pyrochlore Yb2Ti2O7: calculated and measured properties

Lattice constant a
- calculated, rVV10: 10.14 Å
- calculated, revPBE: 10.19 Å
- calculated, LAK: 10.09 Å
- calculated, r2SCAN meta-GGA: 10.02 Å
- calculated, HSE06+D3: 9.927 Å
- calculated, DFT-LDA: 9.896 Å
- calculated, r2SCAN+rVV10: 9.989 Å
- calculated, DFT (PBE): 10.12 Å
- calculated, rev-vdW-DF2: 10.06 Å
- calculated, vdW-DF2: 10.28 Å
- calculated, PBE0: 10 Å
- calculated, HSE06 hybrid DFT: 10 Å
- calculated, DFT (PBEsol): 9.944 Å
- calculated, RPBE: 10.21 Å
- measured: 10.03 Å (pyrochlore)

Volume
- calculated, SCAN: 11.34 Å³/atom
- calculated, r2SCAN+D4: 11.34 Å³/atom
- calculated, HSE06 hybrid DFT: 11.37 Å³/atom
- calculated, DFT (PBE): 11.77 Å³/atom
- calculated, r2SCAN meta-GGA: 11.42 Å³/atom
- calculated, rev-vdW-DF2: 11.57 Å³/atom
- calculated, DFT (PBEsol): 11.35 Å³/atom
- calculated, MACE-MPA-0 (machine-learned potential): 12.08 Å³/atom
- calculated, RPBE: 12.11 Å³/atom
- calculated, r2SCAN0: 11.24 Å³/atom
- calculated, r2SCANh: 11.33 Å³/atom
- calculated, PBE0: 11.37 Å³/atom
- calculated, PET-OMat-S+D3(BJ) (machine-learned potential): 11.37 Å³/atom
- calculated, DFT-LDA: 11.01 Å³/atom
- measured: 11.68 Å³/atom (diffraction)
- measured: 11.48 Å³/atom (293 K, diffraction)

Density
- calculated, DFT (PBEsol): 7.481 g/cm³
- calculated, r2SCAN meta-GGA: 7.32 g/cm³
- measured: 7310 kg/m³, or 7.31 g/cm³

Bulk modulus
- calculated, revPBE: 162 GPa
- calculated, r2SCAN0: 224 GPa
- calculated, HSE06 hybrid DFT: 211 GPa
- calculated, BLYP: 164 GPa
- calculated, DFT (PBEsol): 189 GPa
- calculated, DFT (PBE): 173 GPa
- calculated, SCAN: 208 GPa
- calculated, LAK: 201 GPa
- calculated, r2SCAN+D4: 206 GPa
- calculated, vdW-DF3-opt2: 184 GPa
- calculated, revPBE+D3: 178 GPa
- calculated, DFT-LDA: 205 GPa
- calculated, r2SCAN meta-GGA: 203 GPa
- calculated, PBE0: 212 GPa
- measured: 219 GPa (high-pressure X-ray diffraction)